Computed values

Q: What does DFT (PBEsol) give for neutral antisite Ga on the Al sublattice (GaAl) in Na2GaAlO4 (C2/m, no. 12) (supercell size: 32 atoms)?
A: The computed maximum gap around the Fermi energy is 3.692 eV and the computed occupied-unoccupied gap is 3.692 eV.

Q: What does DFT (PBEsol) give for the CoFe3 (110) surface (P4/mmm, no. 123) (7.9 Å slab)?
A: The nearest-neighbor distance averaged over all atoms is 2.387 Å, the slab thickness d between the centres of the outermost atoms is 5.938 Å and the separation of the closest pair of atoms is 2.342 Å.

Task: estimate the HSE06@PBE result for the Ta2O5 (010) surface (Pmmn, no. 59) (6.5 Å slab).
Answer: electron affinity (EA) 3.04 eV
Experimentally, Ta2O5 (phase not stated) has an electron affinity of 3.3 eV.

Task: estimate the DFT-LDA result for In2PAs (I-42d, no. 122) (remark: doubtful: it includes the strain energy of another functional's geometry).
Answer: formation energy -0.22 eV per atom

Task: estimate the DFT (PBE) result for Al incorporated on the Si sublattice (AlSi) (site 1 of 5) in SnSi5C6 (P3m1, no. 156) (site fraction 1/15).
Answer: substitution energy E_sub 0.98 eV

Q: What does DFT (PBE) give for the O3-type NaCrS2 (11-20) surface (5.3 Å slab)?
A: The workfunction is 3.57 eV.

Task: estimate the DFT (PBEsol) result for Mg substituting for Al (next to 3 As and 1 P) in Ga3Al3P2As4 (P3m1) (8.33% Mg) (remark: doubtful: the moment doesn't fit the electron count, so bands are partly filled on this k-mesh).
Answer: computed maximum gap around the Fermi energy 0.752 eV and computed occupied-unoccupied gap 0.000 eV

Task: estimate the DFT (PBE) result for a neutral missing Al atom (VAl) (next to 4 Pt and 4 Rh) in RhCoPtAl3 (P4mm, no. 99) (supercell size: 24 atoms).
Answer: DOS within ~0.4 eV of E_F 0.375 states/eV per atom, spin polarisation near the Fermi level 14.85 %, M_tot per cell 1.693 Bohr magnetons and maximum spin magnetic moment on a single atom 0.496 Bohr magnetons

Task: estimate the DFT (PBE) result for the NiCu3 (110) surface (Pmmm, no. 47) (6.2 Å slab) (remark: doubtful).
Answer: DOS within ~0.2 eV of E_F 0.502 states/eV per atom

Q: What does DFT (PBEsol) give for TaSnS2 (P63/mmc)?
A: The lattice parameter a is 3.286 Å and the c-axis lattice parameter is 17.43 Å.
In experiments on TaSnS2 (P63/mmc), a = 3.28 Å (powder, X-ray diffraction).

Task: estimate the HSEsol result for cotunnite-type BaH2.
Answer: computed band-gap energy 3.50 eV

Task: estimate the HSE06@PBE result for Ba3GeO5 (I4/mcm, no. 140).
Answer: computed band-gap energy 4.38 eV

Q: What does DFT (PBEsol) give for Ag6In8BiSb (Cm, no. 8)?
A: The DOS within ~0.4 eV of E_F is 0.364 states/eV per atom and the alloy formation enthalpy from the Pm parent compounds Ag3In4Sb and Ag3In4Bi is -0.415 meV/atom.

Q: What does DFT (PBEsol) give for W2MoSiGe5 (C2, no. 5)?
A: The average distance d_avg from Si to the 10 nearest atoms is 2.686 Å and the average distance d_avg from Ge to the 10 nearest atoms is 2.702 Å.

Q: What does DFT (PBE) give for a neutral interstitial C atom (C_i) in Cu2Al3 (P-3m1, no. 164) (supercell size: 30 atoms, chemical potential limit: Cu-rich)?
A: The formation energy is 2.08 eV.

Q: What does HSE06@PBE give for the (11-20) surface of MgZnO2 (P3m1) (6.5 Å film)?
A: The computed band-gap energy is 4.00 eV.
Measurements on MgZnO2 (alloy, P63mc) find a band gap of 4.5 eV (film).